Experimentally, SrAu2Ge2 (I4/mmm) has a volume of 21.05 Å³/atom (diffraction). When SrAu2Ge2 (space group I4/mmm) is calculated with DFT (r2SCAN), the volume is 21 Å³/atom.
We ran r²SCAN+rVV10 on Si2P4O3F2 (space group C2) and found that its volume is 18 Å³/atom.
Experiment gives Zr3Sn (Pm-3n) a volume of 22.31 Å³/atom (diffraction). When A15 Zr3Sn is calculated with DFT-PBEsol, the volume is 22 Å³/atom.
We ran r²SCAN+rVV10 on TlNbOF4 (space group P2_1/c) and found that its volume is 16 Å³/atom.
When Ba2ZnAs2 (Ibam) is measured, the volume is 30.14 Å³/atom (200 K, diffraction). When Ba2ZnAs2 (space group Ibam) is calculated with r²SCAN+rVV10, the volume is 30 Å³/atom.
When Li2LaAl (space group Fm-3m) is calculated with DFT (r2SCAN), the volume is 21 Å³/atom.
When LiBiSiO5 (space group Cc) is calculated with DFT (r2SCAN), the volume is 13 Å³/atom.
We ran DFT (r2SCAN) on YScO3 (yttrium scandate) (space group R3c) and found that its volume is 13 Å³/atom.
When PdPb2 (I4/mcm) is measured, the volume is 22.95 Å³/atom (diffraction). We ran DFT (r2SCAN) on PdPb2 (space group Fm-3m) and found that its volume is 26 Å³/atom.
As measured, Li4MoO5 (P-1) has a volume of 8.91 Å³/atom (diffraction). We ran DFT (r2SCAN) on Li4MoO5 (space group Cc) and found that its volume is 9 Å³/atom.
When CrB-type ThPt is calculated with r²SCAN+rVV10, the volume is 24 Å³/atom.
Measurements on LaRuSi (P4/nmm) find a volume of 20.92 Å³/atom (diffraction). We ran DFT-PBE on LaRuSi (space group I4_1md) and found that its volume is 22 Å³/atom.
When Ba2LaNi (space group P-3m1) is calculated with DFT (r2SCAN), the volume is 43 Å³/atom.
When Tl3(SeO3)(OH) (space group R3m) is calculated with DFT (r2SCAN), the volume is 20 Å³/atom.
We ran DFT (r2SCAN) on NaF3 (space group Pnnm) and found that its volume is 13 Å³/atom.
We ran r²SCAN+rVV10 on CsAcSe2 (space group R-3m) and found that its volume is 38 Å³/atom.